{"formula": "tetragonal Lu2Hf2O5Se2", "sg": "I4/mmm", "xc": "MACE-MPA-0 (machine-learned potential)", "remark": "without LO-TO splitting", "highest zone-center phonon frequency [cm⁻¹]": 819}
{"formula": "GaAl3P2As2", "sg": "R3m", "case": "on the lattice of GaAl3P2Sb2", "xc": "r2SCAN", "remark": "without LO-TO splitting", "highest zone-center phonon frequency [cm⁻¹]": 389}
{"formula": "trigonal Ce2O2Te", "sg": "P-3m1", "xc": "SevenNet-l3i5 (machine-learned potential)", "remark": "without LO-TO splitting", "highest zone-center phonon frequency [cm⁻¹]": 327}
{"formula": "tetragonal In4SbPBi2", "sg": "I-4", "case": "(001)-plane biaxial strain: +3%", "xc": "r2SCAN", "remark": "without LO-TO splitting", "highest zone-center phonon frequency [cm⁻¹]": 274}
{"formula": "cubic perovskite BaRuO3", "sg": "Pm-3m", "xc": "LDA", "remark": "without LO-TO splitting", "highest zone-center phonon frequency [cm⁻¹]": 554, "measured": "BaRuO3 (9-layer polytype, R-3m): highest zone-centre phonon = 625 cm⁻¹ (single crystal, 300 K, Raman scattering)"}
{"formula": "AlRuPdIn", "sg": "F-43m", "xc": "HSE06", "remark": "without LO-TO splitting", "highest zone-center phonon frequency [cm⁻¹]": 243}
{"formula": "monoclinic RbSiH2", "sg": "C2", "xc": "r2SCAN", "remark": "without LO-TO splitting", "highest zone-center phonon frequency [cm⁻¹]": 1939}
{"formula": "Zn8SeTe7", "sg": "P-42m", "xc": "PBEsol", "remark": "without LO-TO splitting", "highest zone-center phonon frequency [cm⁻¹]": 207}
{"formula": "tetragonal InZrTe", "sg": "P4/nmm", "xc": "PBEsol", "remark": "without LO-TO splitting", "highest zone-center phonon frequency [cm⁻¹]": 239}
{"formula": "orthorhombic CaMg2Te3", "sg": "Immm", "xc": "PET-OMAD-S (machine-learned potential)", "remark": "without LO-TO splitting", "highest zone-center phonon frequency [cm⁻¹]": 212}
{"formula": "Mo3AlGa2Sb3", "sg": "Fmm2", "case": "-0.8% biaxial strain in the (100) plane", "xc": "r2SCAN", "remark": "without LO-TO splitting", "highest zone-center phonon frequency [cm⁻¹]": 337}
{"formula": "CsRbLi2Hg2Se4", "sg": "Cmm2", "case": "on the lattice of CsRbLi2Hg2Te4", "xc": "r2SCAN", "remark": "without LO-TO splitting", "highest zone-center phonon frequency [cm⁻¹]": 302}
{"formula": "tetragonal Li2ZnGeTe4", "sg": "I-4", "xc": "PET-OMat-S (machine-learned potential)", "remark": "without LO-TO splitting", "highest zone-center phonon frequency [cm⁻¹]": 319}
{"formula": "monoclinic RbTaSI4", "sg": "C2", "xc": "r2SCAN+D3(BJ)", "remark": "without LO-TO splitting", "highest zone-center phonon frequency [cm⁻¹]": 451}
{"formula": "cubic ZrAgZn2", "sg": "Fm-3m", "xc": "PBEsol+SOC", "remark": "without LO-TO splitting", "highest zone-center phonon frequency [cm⁻¹]": 214}
{"formula": "monoclinic ZrTiSe4", "sg": "C2/m", "xc": "r2SCAN+rVV10", "remark": "without LO-TO splitting", "highest zone-center phonon frequency [cm⁻¹]": 281}
{"formula": "Fe5NiGa2", "sg": "I4/mmm", "xc": "r2SCAN", "remark": "without LO-TO splitting", "highest zone-center phonon frequency [cm⁻¹]": 307}
{"formula": "monoclinic ScTaO4", "sg": "C2/c", "case": "-3.6% biaxial strain in (001), no Poisson relaxation", "xc": "r2SCAN", "remark": "without LO-TO splitting", "highest zone-center phonon frequency [cm⁻¹]": 875}
{"formula": "L12 TiPd3", "case": "+1.5% biaxial strain in (111), no Poisson relaxation", "xc": "HSE06", "remark": "without LO-TO splitting", "highest zone-center phonon frequency [cm⁻¹]": 208}
{"formula": "rhombohedral RbNa4AuP2", "sg": "R-3m", "xc": "HSE03", "remark": "without LO-TO splitting", "highest zone-center phonon frequency [cm⁻¹]": 309}
{"formula": "rhombohedral BiAlSe3", "sg": "R3m", "xc": "r2SCAN+D3(BJ)", "remark": "without LO-TO splitting", "highest zone-center phonon frequency [cm⁻¹]": 323}
{"formula": "rhombohedral In3AlP4", "sg": "R3m", "case": "constrained to the In3AlAs4 lattice", "xc": "r2SCAN", "remark": "without LO-TO splitting", "highest zone-center phonon frequency [cm⁻¹]": 391}
{"formula": "Mg2GeO4", "sg": "Imma", "xc": "r2SCAN", "remark": "without LO-TO splitting", "highest zone-center phonon frequency [cm⁻¹]": 800, "measured": "Mg2GeO4 (Fd-3m): highest zone-centre phonon = 777 cm⁻¹ (powder, Raman)"}
{"formula": "Zn3SSe2", "sg": "P3m1", "xc": "PBEsol", "remark": "without LO-TO splitting", "highest zone-center phonon frequency [cm⁻¹]": 328}
{"formula": "trigonal Ti2N", "sg": "P-3m1", "case": "[11-20]–[1-100] shear strain: +3.6%", "xc": "LDA", "remark": "without LO-TO splitting", "highest zone-center phonon frequency [cm⁻¹]": 642}
{"formula": "monoclinic BeCd3SeTe3", "sg": "Cm", "xc": "PET-OMAD-S (machine-learned potential)", "remark": "without LO-TO splitting", "highest zone-center phonon frequency [cm⁻¹]": 429}
{"formula": "rhombohedral Na2IrNi", "sg": "R3m", "xc": "HSE06+D3(BJ)", "remark": "without LO-TO splitting", "highest zone-center phonon frequency [cm⁻¹]": 230}
{"formula": "cubic MgIrAgAl", "sg": "F-43m", "case": "constrained to the MgIrRhAl lattice", "xc": "rev-vdW-DF2", "remark": "without LO-TO splitting", "highest zone-center phonon frequency [cm⁻¹]": 353}
{"formula": "purple plague (AuAl2)", "case": "(001)-plane biaxial strain: +2.4%", "xc": "PBEsol", "remark": "without LO-TO splitting", "highest zone-center phonon frequency [cm⁻¹]": 285}
{"formula": "Hg3Zn5S5Se3", "sg": "P3m1", "case": "+2.4% biaxial strain in the (0001) plane, other dimensions held", "xc": "PET-OMAD-S (machine-learned potential)", "remark": "without LO-TO splitting", "highest zone-center phonon frequency [cm⁻¹]": 309}
{"formula": "Cr3Si-type Mo3Pt", "xc": "PET-OMAD-S (machine-learned potential)", "remark": "without LO-TO splitting", "highest zone-center phonon frequency [cm⁻¹]": 246}
{"formula": "tetragonal Ba2In2O5", "sg": "P4/mmm", "xc": "PBEsol", "remark": "without LO-TO splitting", "highest zone-center phonon frequency [cm⁻¹]": 701}